Simulation summary

WC gives SrLi2InGe (strontium lithium indium germanide) (space group I4mm) a density of states within about 0.2 eV of the Fermi energy of 0.470 states/eV per atom.

Experiment gives CdO (Fm-3m) at ambient pressure a volume of 12.95 Å³/atom (diffraction). HSE06 predicts that cadmium monoxide (space group Pm-3m) (at 3 GPa) has a cell volume per atom of 12 Å3/atom.

PBEsol gives Ba3In2O6 (barium indium oxide) (space group I4/mmm) (-2.4% biaxial strain in the (001) plane) (remark: doubtful) a reflectivity R(λ = 589 nm) of 14.68 % and a real refractive index (589 nm) of 2.158.

PBEsol predicts that ordered Sr0.5Ca0.5O2 (space group C2/m) has an average electron effective mass of 0.73 m_0.

rVV10 predicts that COTe (space group R3m) (+1% uniaxial strain along [11-20]) (remark: doubtful: the differences between the cells may be largely numerical noise or rounding; without LO-TO splitting) has an ω_max(Γ) of 1875 cm^-1.

PBEsol gives Mn3Sn intermetallic (space group Fm-3m) (-4.5% uniaxial strain along [001]) (remark: not the ground state; doubtful) a crystal density of 9.014 g/cm³, an average distance from each atom to its closest neighbor of 2.571 angstrom, a minimum distance from Mn to its nearest neighbors of 2.571 angstrom, a longest Mn–X distance (X = first-shell neighbor) of 2.571 angstrom and an avg. transverse strain ε_T of -0.037 %.

As measured, SiO2 (amorphous) has an electron mass of 0.5 m_e (film, tunnelling effective mass, thermally grown thin oxide, Fowler-Nordheim tunnelling). PBEsol predicts that beta-tridymite silicon(IV) oxide (+0.75% shear strain between [11-20] and [0001]) has an average electron effective mass of 0.58 m_0.

r²SCAN gives GeLa6Pb2 (space group Amm2) a density of states within about 0.2 eV of the Fermi energy of 0.799 states/eV per atom.